Compound & Symmetry & System & Functional & Remark & Result & expt. \\
\hline
PtSi2O4 & P21/c, No. 14 & - & evGW@r2SCAN & - & calculated Eg (direct) 3.282 eV; median of the optical transition energies 9.915 eV & - \\
Fe2Ba2LiN3 & C2/c, No. 15 & - & HSE & - & calculated Eg (direct) 1.950 eV; maximum site-projected spin moment 3.187 Bohr magnetons & - \\
C3H9ClGe & P21/m, No. 11 & at 4 GPa & MN12-SX & - & calculated Eg (direct) 6.720 eV & - \\
kesterite CZTSe & I-4, No. 82 & +2.25% biaxial strain in the (110) plane & HSE & - & calculated Eg (direct) 0.630 eV & unstrained Cu2ZnSnSe4 (kesterite, I-4): band gap = 1.0 eV (approximate value) \\
C6H18Cl4P2Si & P21/c, No. 14 & at 1 GPa & HSE06+D3 & - & calculated Eg (direct) 5.655 eV & - \\
B-tantala & C2/c, No. 15 & - & GGA-PBEsol & - & calculated Eg (direct) 3.346 eV & Ta2O5 (Amm2): band gap = 4.0 eV (powder, diffuse reflectance) \\
36H-silicon carbide & P3m1, No. 156 & -2.25% biaxial strain in the (0001) plane & HSE & doubtful: the cell may not be fully relaxed & calculated Eg (direct) 3.901 eV & unstrained SiC (3C, F-43m): smallest direct gap = 6.0 eV (298 K) \\
rubidium hexaiodotellurate (Rb2TeI6) & Fm-3m, No. 225 & - & DFT-LDA & - & calculated Eg (direct) 1.333 eV & - \\
CdHgS2 & R3m & +1.5% biaxial strain in the (10-10) plane, other dimensions held & ωB97X & - & calculated Eg (direct) 5.339 eV & - \\
Sn2Sr3GeF18 & R32, No. 155 & - & r2SCAN+rVV10 & - & calculated Eg (direct) 6.389 eV & - \\
Cd8S5Se2Te & P3m1, No. 156 & - & HSE & - & calculated Eg (direct) 0.608 eV & - \\
tin tetrahydride (SnH4) & C2/c, No. 15 & - & evGW0@PBEsol & - & calculated Eg (direct) 8.106 eV & - \\
SnIn2ZnN4 & Pm, No. 6 & - & HSEsol & - & calculated Eg (direct) 0.518 eV & - \\
BiAuBaSe3 & P21/m, No. 11 & - & HSE & - & calculated Eg (direct) 1.425 eV & - \\
PbAgOBr & P4/nmm, No. 129 & - & HSE & - & calculated Eg (direct) 1.187 eV & - \\
delafossite ScCuO2 & R-3m & +3% biaxial strain in the (0001) plane & TPSS & - & calculated Eg (direct) 2.338 eV & unstrained ScCuO2 (3-layer polytype, R-3m): optical gap = 3.88 eV (powder, UV-vis absorption spectra) \\